Within SevenNet-l3i5 (machine-learned potential), ordered Hg0.4Zn0.6S (R3m) is found to have an atomic volume of 22.8 Å³ per atom.
Experiment gives Ni2P (P-62m) at ambient pressure a volume of 11.17 Å³/atom (diffraction). nickel phosphide (Ni2P) (I4/mcm) (at p = 8 GPa) was studied in CHGNet 0.3.0 (machine-learned potential) (remark: doubtful: it relaxed to a cell whose proportions differ from the given one's by over 8%), where its atomic volume equals 10.6 Å³ per atom.
Within r²SCAN, Al2B3N5 (Imm2) (at 9 GPa) is found to have an atomic volume of 7.4 Å³ per atom.
Hg2ZnSeTe2 (Imm2) (at p = 4.5 GPa) was studied in r²SCAN, where its atomic volume equals 28.6 Å³ per atom.